DFT results

Crystal	Symmetry	System	Theory	Unit-cell edge length c [Å]	Crystallographic density D_x [g/cm³]	Average nearest-neighbor distance [Å]	min. O–1NN distance [Å]	Longest O–X distance (X = first-shell neighbor) [Å]	⟨ε_⊥⟩ [%]	lab value
delafossite AgInO2	R-3m	-2% uniaxial strain along [11-20]	DFT-HSE06	18.96	7.214	2.104	2.084	2.190	0.499	unstrained AgInO2 (R-3m): a = 3.277, c = 18.878 Å (diffraction)